* La4Ni3O10 [Cmce]: LDA lattice parameter a 5.313 Å, b lattice parameter 27.234 Å, cell parameter along the c axis 5.324 Å; vs measured: a = 5.413, b = 27.96, c = 5.462 Å (diffraction, on the paper's own axes)
* perovskite KZnF3 [Pm-3m]: vdW-DF2 E_f -2.82 eV atom⁻¹
* NdAlO3 [R-3c]: r²SCANh atomic volume 10.5 Å³ per atom; vs measured: volume = 10.69 Å³/atom (diffraction)
* C15 GdPt2: LAK E_f -1.07 eV atom⁻¹; vs measured: formation enthalpy = -299.9 kJ/mol (powder, direct synthesis calorimetry)
* perovskite KMgF3 [Pm-3m]: rVV10 G_iso 47.1 GPa, E (polycrystalline average) 117 GPa, polycrystalline Poisson's ratio ν 0.238, C11 139 GPa, C12 41.8 GPa, C13 41.8 GPa; vs measured: shear modulus = 48.8 GPa, Poisson's ratio = 0.234 (cubic perovskite, 298 K, Hill average of single-crystal elastic constants, ultrasonic pulse), C11 = 138.5 GPa (298 K, ultrasonic pulse superposition), C12 = 44.1 GPa (298 K, ultrasonic pulse superposition)
* β-brass (CuZn) [Pm-3m]: LAK E_f -0.10 eV atom⁻¹; vs measured: formation enthalpy = -23 kJ/mol, or -0.12 eV/atom
* pyrite-type SiP2 [Pa-3]: vdW-DF2 atomic volume 17.3 Å³ per atom; vs measured: volume = 15.28 Å³/atom (diffraction)
* Ba2HgS5 [Pnma]: HSE06 E_f -1.30 eV atom⁻¹
* Tl2Te3 [Cc], on the r2SCAN+rVV10 structure: B3LYP computed lowest direct bandgap 1.59 eV; vs measured: Tl2Te3 (C2/c): band gap = 0.7 eV (single crystal, conductivity and Hall effect)
* ZnAs [Pbca]: BEEF-vdW lattice parameter a 5.848 Å, b lattice parameter 7.365 Å, cell parameter along the c axis 7.694 Å; vs measured: a = 5.673, b = 7.275, c = 7.557 Å (300 K, diffraction, on the paper's own axes)
* beta-PbF2: rVV10 G_iso 22.5 GPa, E (polycrystalline average) 61.3 GPa, polycrystalline Poisson's ratio ν 0.362, C11 107 GPa, C12 57.2 GPa, C13 57.2 GPa; vs measured: shear modulus = 22.43 GPa (fluorite, 298 K, Hill average of single-crystal elastic constants, resonance), Young's modulus = 60.6 GPa (β), Poisson's ratio = 0.333 (fluorite, 300 K, Hill average of single-crystal elastic constants, ultrasonic pulse), C11 = 88.8 GPa (fluorite, single crystal), C12 = 47.2 GPa (cubic, single crystal, 300 K)
* PrLuSe3 [Cmcm]: optB88-vdW atomic volume 26.4 Å³ per atom; vs measured: volume = 25.67 Å³/atom (193 K, diffraction)
* Tl4Nb2S11 [P-1]: LDA E_f -0.56 eV atom⁻¹
* orthorhombic BaBr2 [Pnma]: r²SCAN+rVV10 cohesive energy (Ec) 4.29 eV atom⁻¹; vs measured: cohesive energy = 275.8 kcal/mol
* CrB [Cmcm]: r²SCAN+D3 lattice parameter a 2.892 Å, b lattice parameter 7.783 Å, cell parameter along the c axis 2.900 Å; vs measured: a = 2.978, b = 7.87, c = 2.935 Å (on the paper's own axes)
* 6H-B phase of Ba3NiSb2O9: HSEsol lattice parameter a 5.739 Å, cell parameter along the c axis 14.169 Å; vs measured: a = 5.837, c = 14.392 Å (hexagonal elpasolite, X-ray diffraction)
* Ca10Ge16B6O51 [Pba2]: rev-vdW-DF2 atomic volume 11.5 Å³ per atom
* Cs2Ag2TiS4 [P42/mcm], using the r2SCAN-rVV10 relaxed structure: r²SCANh computed lowest direct bandgap 2.75 eV
* CaGa2O4 [Pna21]: r²SCAN lattice parameter a 10.329 Å, b lattice parameter 7.727 Å, cell parameter along the c axis 9.133 Å; vs measured: a = 10.189, b = 7.725, c = 9.032 Å (diffraction, on the paper's own axes)
* CsBiGeS4 [P21/c]: SCAN computed lowest direct bandgap 2.26 eV
* gillespite I (BaFeSi4O10): r²SCAN+D3 (remark: D3 may have made this false) Fe spin magnetic moment ms 3.42 μB
* Cu2ZnSnSe4 [I-42m]: vdW-DF3-opt2 lattice parameter a 5.717 Å, cell parameter along the c axis 11.442 Å; vs measured: a = 5.681, c = 11.34 Å (stannite, 300 K)
* Cu4O3 [I41/amd]: optB88-vdW (remark: in its own antiferromagnetic order) total magnetic moment per atom 0.00 μB/atom
* NaB15 [Imma]: MS2 lattice parameter a 5.825 Å, b lattice parameter 10.216 Å, cell parameter along the c axis 8.407 Å; vs measured: a = 5.847, b = 10.298, c = 8.415 Å (diffraction, on the paper's own axes)